Simulation summary

In the lab, Cu3Au (Pm-3m) shows a bulk modulus of 152 GPa. Within DFT (r2SCAN), L12 Cu3Au (#221) is found to have a bulk modulus of 163 GPa. Within SevenNet-l3i5 (machine-learned potential), NbTaSrLi2O7 (#65) is found to have a bulk modulus of 109 GPa.